Calculated properties

PbReF6 [R-3] by DFT (PBEsol) (remark: doubtful: it relaxed to a cell whose proportions differ from the given one's by over 8%) => largest atomic spin magnetic moment 1.700 Bohr magnetons
ScInMnSe3(110) [Cmcm], film thickness 7.4 Å by HISS (remark: not the ground state) => largest atomic spin magnetic moment 4.396 Bohr magnetons
Cu7IrAl8O16 [C2/m], middle one of the dopant pairs by Hartree-Fock (remark: doubtful: the cells may be in different spin or electronic states, so their differences needn't come from the stated change) => largest atomic spin magnetic moment 1.043 Bohr magnetons
LiRaFeF6(11-20) [P312], film thickness 8.0 Å by r2SCAN+rVV10 => largest atomic spin magnetic moment 4.163 Bohr magnetons
ErSF(100) [P4/nmm], film thickness 3.7 Å by v2-sregTM (remark: not the ground state) => largest atomic spin magnetic moment 2.919 Bohr magnetons
Ca2MnPt4Ga3 [P-4m2], neutral nitrogen interstitial (N_i), supercell of 30 atoms by r2SCAN+rVV10 (remark: doubtful: the result may have an error that comes from the set-up or the analysis) => largest atomic spin magnetic moment 4.058 Bohr magnetons
Mg2Mo3O8 [P63mc], Mn substituting for Mg (4-fold site), 1 in 4 by r2SCAN+rVV10 (remark: doubtful: this method may have relaxed the cell to another structure than the given one) => largest atomic spin magnetic moment 4.064 Bohr magnetons
ZrVAt6 [P-31m] by rev-vdW-DF2 (remark: doubtful: the moment doesn't fit the electron count, so bands are partly filled on this k-mesh) => largest atomic spin magnetic moment 2.339 Bohr magnetons
Mn4VFeGe2N2 [I422] by DFT-LDA => largest atomic spin magnetic moment 1.921 Bohr magnetons
MnPdO4 [P2_1/c] by DFT (PBEsol) (remark: doubtful: it relaxed to a cell whose proportions differ from the given one's by over 8%) => largest atomic spin magnetic moment 2.258 Bohr magnetons
AgTl2VCl6, (10-10) film, about 12 Å thick (on the ordered crystal's own axes), with I for the outermost Cl by HSE06 hybrid DFT => largest atomic spin magnetic moment 1.823 Bohr magnetons
MnNi3(0001) [P6_3/mmc], film thickness 6.1 Å by HSE06 hybrid DFT => largest atomic spin magnetic moment 4.150 Bohr magnetons
nickel(II) molybdate (NiMoO4) [Cmcm] by HISS => largest atomic spin magnetic moment 1.781 Bohr magnetons [experimental value: NiMoO4 (C2/m): ordered moment 1.62 μB (for Ni, 1.5 K, neutron powder diffraction)]
Eu2PBr(10-10) [R-3m], film thickness 7.3 Å by HSEsol => largest atomic spin magnetic moment 6.989 Bohr magnetons
In15FeSe16 [P3m1] by HISS => largest atomic spin magnetic moment 3.767 Bohr magnetons
copper(II) tetracyanidoborate (CuB2C8N8) [C2/m], freestanding sheet, 1L by r2SCAN+D3(BJ) => largest atomic spin magnetic moment 0.754 Bohr magnetons